Computed values

We ran r2SCAN meta-GGA on Cs2AuInBr6 (Fm-3m) (at 1.5 GPa) and found that its density of electronic states g(E) within roughly 0.2 eV on either side of the Fermi level is 0.123 states/eV per atom.

When ZnPbPAs (P3m1) is calculated with DFT-LDA, the elastic constant C44 is 18.19 GPa.

We ran HSE06 hybrid DFT on Dy₂CF₂ (P3̄m1) and found that its largest atomic spin magnetic moment is 4.912 μB.

When vanadium dihydride (Fm3̄m) (lattice fixed to that of TiH₂) is calculated with DFT (PBEsol), the lowest zone-center optical phonon frequency (negative if imaginary) is 983.5 cm⁻¹.

We ran DFT (PBEsol) on indium gallium zinc oxide (R3m) (+2.4% equibiaxial strain in (0001)) and found that its unit cell dimension a is 3.397 Å, its cell length c is 25.20 Å, its density is 6.210 g/cc, its mean nearest-neighbour (NN) spacing is 1.990 Å, its shortest O nearest-neighbour distance is 1.928 Å and its maximum first-shell O–neighbour separation r_max is 2.220 Å. Experiment gives InGaZnO4 (R-3m) a density of 6.1 g/cm³ (single crystal, epitaxial film, X-ray reflectivity).

When Bi₄SeS (P3̄m1) is calculated with r²SCAN+rVV10, the density of electronic states g(E) within roughly 0.4 eV on either side of the Fermi level is 0.388 states/eV per atom.

We ran rVV10 on PtNi₄ (R3̄m) ((0001) biaxial strain, ε∥ = +2%, ε⊥ = 0) and found that its magnetization M is 0.61 μB per atom.

We ran DFT (PBE) on InS (Pnnm) (remark: without LO-TO splitting) and found that its highest phonon wavenumber at q = 0 (without LO–TO splitting) is 319 cm⁻¹. In experiments on InS (Pnnm), the highest zone-centre phonon is 317.6 cm⁻¹ (single crystal, 300 K, Raman scattering).

When TaIrCo₂ (P4/mmm) is calculated with DFT (PBE), the B0 is 271 GPa.

We ran PET-OMAD-S (machine-learned potential) on Ba2ZrTiO6 (P4/mmm) and found that its mean atomic volume is 13.6 Å³/atom.

When tetragonal hafnium dioxide (P = 8 GPa) is calculated with GW (G₀W₀@PBE), the calculated min. direct gap is 6.363 eV. When HfO2 (monoclinic, P21/c) at ambient pressure is measured, the smallest direct gap is 5.61 eV (powder, 300 K, diffuse reflectance).

We ran DFT (PBEsol) on spinel magnesium orthogermanate ((110) biaxial strain, ε∥ = +2%, ε⊥ = 0) (remark: without LO-TO splitting) and found that its highest phonon wavenumber at q = 0 (without LO–TO splitting) is 708 cm⁻¹. Experiment gives unstrained Mg2GeO4 (Fd-3m) a highest zone-centre phonon of 777 cm⁻¹ (powder, Raman).

We ran DFT (PBEsol) on titanium(II) selenide (P6₃/mmc) (-2.4% equibiaxial strain in (0001)) and found that its strain component in the direction normal to (0001) is 1.705 %.

When Be₃Cd₂Zn₂Se₇ (R3m) is calculated with MACE-MPA-0+D3(BJ) (machine-learned potential), the B0 is 65 GPa.

When cubic SrF2 (Fm-3m) (+1% biaxial strain in the (110) plane, other dimensions held) is calculated with HSEsol, the calculated energy gap is 8.87 eV.

When AgBF4 (Cmcm) is calculated with DFT (PBEsol), the density is 3.991 g/cc, the mean nearest-neighbour (NN) spacing is 1.589 Å, the unit cell dimension a is 7.033 Å, the unit-cell parameter b is 6.359 Å, the cell length c is 7.244 Å and the average nearest-neighbor distance at the 8-coordinate Ag site is 2.560 Å.

When PtNiGe₂ (Pmn2₁) (uniaxial [010] strain of -3%) is calculated with DFT (PBEsol), the unit cell dimension a is 3.666 Å, the unit-cell parameter b is 5.330 Å, the cell length c is 5.999 Å, the density is 11.30 g/cc, the mean nearest-neighbour (NN) spacing is 2.418 Å and the shortest Pt nearest-neighbour distance is 2.400 Å.

We ran PET-MAD-S 1.6 (machine-learned potential) on WMoN₂ (P3m1) (applied [112̄0]–[11̄00] shear of +3.6%) and found that its E_strained − E_unstrained is 5.539 meV per atom and its shearing stress (τ) is 5.077 GPa.

We ran r2SCAN meta-GGA on ScInAlN₃ (P3̄m1) (ordered P3̄m1 structure with 33% unlike-atom pairs) and found that its calculated energy gap is 2.11 eV.

We ran DFT (PBEsol) on a two-dimensional crystal of Al₂SeS (both in-plane lattice constants changed by +3%) and found that its ionization energy is 5.92 eV.

When CdI2-type titanium(IV) telluride is calculated with DFT-LDA (remark: doubtful: it includes the strain energy of another functional's geometry), the heat of formation is -0.73 eV per atom. Experiment gives it a formation enthalpy of -50.9 kcal/mol.

When LaNbInC (P63mc) is calculated with DFT (PBE), the mean atomic volume is 20.1 Å³/atom.

When Sn₄Ge₃C (P4̄3m) (uniaxial [111] strain of -1.2%) is calculated with GFN1-xTB (tight binding) (remark: doubtful: the cells may differ in a second way, such as a distortion that only some of them made, so their differences needn't come from the stated change), the mean atomic volume is 23.3 Å³/atom.

When cubic perovskite cesium lead tribromide (+0.75% equibiaxial strain in (001)) is calculated with DFT (PBEsol), the average electron effective mass is 0.18 mₑ.

We ran SevenNet-l3i5 (machine-learned potential) on Sr2RuNbO6 (I4/m) (-1.5% biaxial strain in the (001) plane) and found that its E_strained − E_unstrained is 4.803 meV per atom and its mean in-plane stress σ∥ (positive = tensile) is -3.945 GPa.

When MgCoO2 (R-3m) is calculated with rigid-ion Morse (force field), the elastic constant C44 is 92.55 GPa, the VRH Poisson's ratio is 0.252, the speed of sound (longitudinal, polycrystalline) is 7.651 km/s, the polycrystalline shear wave velocity is 4.408 km/s and the Debye temperature derived from elastic moduli is 687.1 K.

We ran PET-OMat-S (machine-learned potential) on Os4CdB4Pb (Cmmm) and found that its lowest zone-center optical phonon frequency (negative if imaginary) is -70.09 cm⁻¹.

When CaMnZn (P4/nmm) is calculated with DFT-LDA (remark: without LO-TO splitting), the highest phonon wavenumber at q = 0 (without LO–TO splitting) is 222 cm⁻¹.

When cubic zirconium oxide (Fm3̄m) is calculated with HSE06 hybrid DFT, the calculated energy gap is 5.08 eV. When it is measured, the band gap is 5.8 eV (cubic fluorite, indirect).

When ZnO (P42/mnm) is calculated with DFT (PBE), the mean atomic volume is 13.0 Å³/atom. Experimentally, ZnO (P63mc) has a volume of 11.90 Å³/atom (293 K, diffraction).

We ran DFT (PBEsol) on gallium sesquisulfide (R3̄c) (remark: without LO-TO splitting) and found that its highest phonon wavenumber at q = 0 (without LO–TO splitting) is 371 cm⁻¹. In experiments on Ga2S3 (Cc), the highest zone-centre phonon is 407 cm⁻¹ (powder, Raman scattering).

We ran PET-OMat-S (machine-learned potential) on TaNbC₂ (P6̄m2) (remark: without LO-TO splitting) and found that its highest phonon wavenumber at q = 0 (without LO–TO splitting) is 660 cm⁻¹.